Formula; Space group; System; Method; Remark; Result; measured
MgSc₃S; Pm3̄m; -; LDA; -; "density of electronic states g(E) within roughly 0.4 eV on either side of the Fermi level 0.892 states/eV per atom; modulus of rigidity (Hill average) 51.00 GPa; E_Hill 125.7 GPa; second-order elastic constant C11 189.9 GPa; second-order elastic constant C12 22.56 GPa; second-order elastic constant C44 36.18 GPa"; -
Ta₅Ru₆Ni; Immm; -; HSE06; -; density of electronic states g(E) within roughly 0.4 eV on either side of the Fermi level 0.418 states/eV per atom; -
CaPt₃PdB; P6/mmm; V_B (q = 0) defect, 36-atom cell; MS0; -; density of electronic states g(E) within roughly 0.4 eV on either side of the Fermi level 0.487 states/eV per atom; -
copper germanium sulfide; Imm2; Te_S defect (next to 2 Cu and 2 Ge), 1 in 15; AM05; -; density of electronic states g(E) within roughly 0.4 eV on either side of the Fermi level 0.124 states/eV per atom; -
MnFeGe; P31m; Si_Ge defect (next to 6 Fe and 3 Mn), 1 in 9; HSE06; doubtful: this method may have relaxed the cell to another structure than the given one; "density of electronic states g(E) within roughly 0.4 eV on either side of the Fermi level 0.333 states/eV per atom; spin polarization near the Fermi level -8.19 %; net spin magnetic moment per cell 52.91 μB; largest atomic spin magnetic moment 3.855 μB"; -
V₃MnIr₄; Cmmm; Cu_Ir defect (site 2 of 2), 1 in 16; r2SCAN+rVV10; doubtful; "density of electronic states g(E) within roughly 0.4 eV on either side of the Fermi level 0.727 states/eV per atom; spin polarization near the Fermi level -21.01 %; net spin magnetic moment per cell 1.513 μB; largest atomic spin magnetic moment 3.401 μB"; -
Sr3Fe2O7; I4/mmm; -; r2SCAN; -; "density of electronic states g(E) within roughly 0.4 eV on either side of the Fermi level 0.136 states/eV per atom; spin polarization near the Fermi level 49.44 %; largest atomic spin magnetic moment 3.317 μB"; ordered moment 3.58 μB (for Fe, give or take 0.11, the in-plane moment of an elliptical helix, smaller along c, at 10 K, by neutron diffraction, on a single crystal)
HfFe₆Ga₆; Immm; V_Ga (q = 0) defect (site 1 of 3), 26-atom cell; PBEsol; -; "density of electronic states g(E) within roughly 0.4 eV on either side of the Fermi level 0.592 states/eV per atom; spin polarization near the Fermi level -25.95 %; net spin magnetic moment per cell 20.45 μB; largest atomic spin magnetic moment 1.894 μB"; -
AuZn5; P-62m; -; PBEsol+D3(BJ); -; density of electronic states g(E) within roughly 0.4 eV on either side of the Fermi level 0.168 states/eV per atom; -
ZrNi4Ga; F-43m; neutral Zr vacancy, 24-atom cell; optB86b-vdW; -; density of electronic states g(E) within roughly 0.4 eV on either side of the Fermi level 0.791 states/eV per atom; -
MgY₂Ag₅; I4/mmm; Ag_Mg (q = 0) defect, 32-atom cell; HISS; -; density of electronic states g(E) within roughly 0.4 eV on either side of the Fermi level 0.403 states/eV per atom; -
Mg₅Si₃; Fmmm; Al_Si defect (5-fold site), 1 in 12; LDA; -; density of electronic states g(E) within roughly 0.4 eV on either side of the Fermi level 0.364 states/eV per atom; -